{"compound": "hexagonal MoNi3", "space_group": "P6_3/mmc, hexagonal", "system": "tungsten dopant on a molybdenum site, 1 in 6", "method": "r2SCAN meta-GGA", "substitution energy [eV]": 0.0}
{"compound": "rhombohedral W7Mo", "space_group": "R-3m, rhombohedral", "system": "tantalum dopant on a molybdenum site, 1 in 4", "method": "HSE06 hybrid DFT", "density of states within about 0.4 eV of the Fermi level [states/eV per atom]": 0.322}
{"compound": "orthorhombic ScAgSnS4", "space_group": "Imma, orthorhombic", "method": "HSE06 hybrid DFT", "mean electron mass [m_e]": 0.23}
{"compound": "triclinic Co6Ni5", "space_group": "P-1, triclinic", "method": "DFT (PBEsol)", "density of states within about 0.4 eV of the Fermi level [states/eV per atom]": 1.139, "spin polarisation near the Fermi level [%]": -63.37, "largest spin moment on one atom [μB]": 1.700}
{"compound": "tetragonal Sc2HfIr9", "space_group": "P4/mmm, tetragonal", "method": "vdW-DF2", "density of states within about 0.4 eV of the Fermi level [states/eV per atom]": 0.872}
{"compound": "tetragonal MgAg2GeO4", "space_group": "I-4, tetragonal", "method": "DFT (PBEsol)", "volume [Å³/atom]": 14}
{"compound": "orthorhombic W6Mo", "space_group": "Fmmm, orthorhombic", "method": "r2SCAN meta-GGA", "lattice constant a [Å]": 3.164, "lattice constant b [Å]": 4.481, "lattice constant c [Å]": 31.35}
{"compound": "trirutile lithium hexafluorogermanate", "system": "platinum dopant on a lithium site, 1 in 8", "method": "vdW-DF-cx", "net spin moment of the cell [μB]": 1, "largest spin moment on one atom [μB]": 0.803}
{"compound": "Fe2Co2Pt", "space_group": "R3m", "system": "neutral Fe vacancy (next to 6 Co and 6 Fe), 35-atom cell", "method": "r2SCAN meta-GGA", "density of states within about 0.4 eV of the Fermi level [states/eV per atom]": 0.736, "spin polarisation near the Fermi level [%]": -60.04, "net spin moment of the cell [μB]": 66.59, "largest spin moment on one atom [μB]": 3.117}
{"compound": "monoclinic KAuBr3", "space_group": "C2/m, monoclinic", "system": "(100) facet, 10.8 Å film", "method": "r2SCAN meta-GGA", "calculated band gap [eV]": 0.8}
{"compound": "rhombohedral zinc metastannate", "space_group": "R3m, rhombohedral", "system": "freestanding sheet, 1 layer", "method": "optPBE-vdW", "cleavage energy [J/m2]": 0.5}
{"compound": "half-Heusler ZrPdGe", "space_group": "F-43m, cubic", "system": "(110) facet, 4.3 Å film", "method": "DFT (PBEsol)", "calculated band gap [eV]": 0.2}
{"compound": "orthorhombic Mo6Ag", "space_group": "Fmmm, orthorhombic", "system": "(001) facet, 15.8 Å film", "method": "r2SCAN meta-GGA", "surface energy [J/m2]": 3.2}
{"compound": "monoclinic Nb10Mo", "space_group": "C2/m, monoclinic", "method": "MACE-MPA-0 (machine-learned potential)", "shear modulus (Hill average) [GPa]": 34.68, "Young's modulus (Hill average) [GPa]": 97.91, "Poisson's ratio (Hill average)": 0.412, "longitudinal speed of sound in a polycrystal [km/s]": 5.176, "transverse speed of sound in a polycrystal [km/s]": 2.006, "elastic Debye temperature [K]": 258.6}
{"compound": "WMo", "space_group": "R3", "system": "neutral W-on-Mo antisite (14-fold site), 32-atom cell", "method": "DFT-LDA", "density of states within about 0.4 eV of the Fermi level [states/eV per atom]": 0.552}
{"compound": "rhombohedral Hf2Cr3Al", "space_group": "R-3m, rhombohedral", "system": "zinc dopant on an aluminum site, 1 in 4", "method": "AM05", "remark": "doubtful: it includes the strain energy of another functional's geometry", "substitution energy [eV]": 0.6}
{"compound": "CaMg2P2O8", "space_group": "P-3", "system": "(10-11) surface, 7.7 Å film", "method": "HISS", "ionization energy [eV]": 8.4}
{"compound": "Co2Pd5Ni4", "space_group": "P2/m", "system": "Zn substituting for Co, 1 in 6", "method": "r2SCAN meta-GGA", "density of states within about 0.4 eV of the Fermi level [states/eV per atom]": 0.981, "spin polarisation near the Fermi level [%]": -61.45, "net spin moment of the cell [μB]": 23.24, "largest spin moment on one atom [μB]": 2.058}
{"compound": "LiMoOsAl", "space_group": "F-43m", "system": "neutral Mo-on-Os antisite, 32-atom cell, from the pure elements", "method": "optB88-vdW", "remark": "doubtful: it includes the strain energy of another functional's geometry", "defect formation energy [eV]": 1.8}
{"compound": "orthorhombic CsUAgSe3", "space_group": "Cmcm, orthorhombic", "observed": "a = 4.219 Å (single crystal, 153 K, single-crystal X-ray diffraction, on the paper's own axes)", "method": "DFT (PBEsol)", "lattice constant a [Å]": 4.169, "lattice constant b [Å]": 15.69, "lattice constant c [Å]": 10.67}
{"compound": "monoclinic Sn7Si5", "space_group": "Pm, monoclinic", "system": "neutral silicon vacancy (site 4 of 5), 24-atom cell", "method": "r2SCAN meta-GGA", "mean outward shift of the defect site's first shell of neighbours [Å]": -0.280, "largest shift of a host atom [Å]": 0.432}
{"compound": "monoclinic CaGe3S4", "space_group": "Pm, monoclinic", "method": "r2SCAN+rVV10", "calculated widest gap near the Fermi level [eV]": 0.810, "calculated gap between filled and empty levels [eV]": 0.810}
{"compound": "orthorhombic Fe5Ga3", "space_group": "Cmmm, orthorhombic", "method": "DFT (PBEsol)", "energy of formation [eV/atom]": -0.1}
{"compound": "tetragonal Ta4Co5", "space_group": "I4/mmm, tetragonal", "system": "(100) facet, 8.0 Å film", "method": "r2SCAN meta-GGA", "remark": "doubtful: it includes the strain energy of another functional's geometry", "surface energy [J/m2]": 3.3}
{"compound": "cubic CsNaLaRuO6", "space_group": "F-43m, cubic", "method": "DFT (PBEsol)", "density of states within about 0.4 eV of the Fermi level [states/eV per atom]": 0.488, "energy of mixing from Cs2LaRuO6 and Na2LaRuO6 in the Fm-3m structure [meV/atom]": 3.862}
{"compound": "Fe6Ni8AlGa", "space_group": "Cmmm", "method": "MACE-MPA-0 (machine-learned potential)", "transverse speed of sound in a polycrystal [km/s]": 3.173, "elastic Debye temperature [K]": 465.0}
{"compound": "TiAu2", "space_group": "I4/mmm", "system": "Mg substituting for Au, 5.56% Mg", "method": "OFR2", "density of states within about 0.4 eV of the Fermi level [states/eV per atom]": 0.607, "spin polarisation near the Fermi level [%]": 41.13, "net spin moment of the cell [μB]": 4.726, "largest spin moment on one atom [μB]": 0.444}
{"compound": "hexagonal HfPtGa", "space_group": "P-62c, hexagonal", "method": "HSE06 hybrid DFT", "density of states within about 0.4 eV of the Fermi level [states/eV per atom]": 0.210}
{"compound": "orthorhombic MgHg2Te3", "space_group": "Imm2, orthorhombic", "system": "(010) facet, 13.8 Å film", "method": "TASK", "electron affinity [eV]": 4.0}
{"compound": "Ti5TaRu6", "space_group": "Immm", "system": "(001) surface, 19.5 Å film", "method": "r2SCAN+SOC", "work function [eV]": 4.5}
{"compound": "ZrAg4", "system": "(110)-oriented slab, about 14 Å thick ({210} on the underlying cubic axes), with Au for the outermost Ag", "method": "DFT (PBEsol)", "work function [eV]": 4.9}
{"compound": "trigonal LaScPt2Ge2", "space_group": "P-3m1, trigonal", "method": "vdW-DF-C09", "density of states within about 0.2 eV of the Fermi level [states/eV per atom]": 0.386}